ZnF2 (Pnma) / r²SCAN / average volume per atom: 12.1 Å³ per atom; vs expt.: ZnF2 (P42/mnm): volume 11.56 Å³/atom (diffraction)
MgBeAl$_{2}$Si$_{2}$N$_{6}$ (P1, no. 1) / r²SCAN / average volume per atom: 9.8 Å³ per atom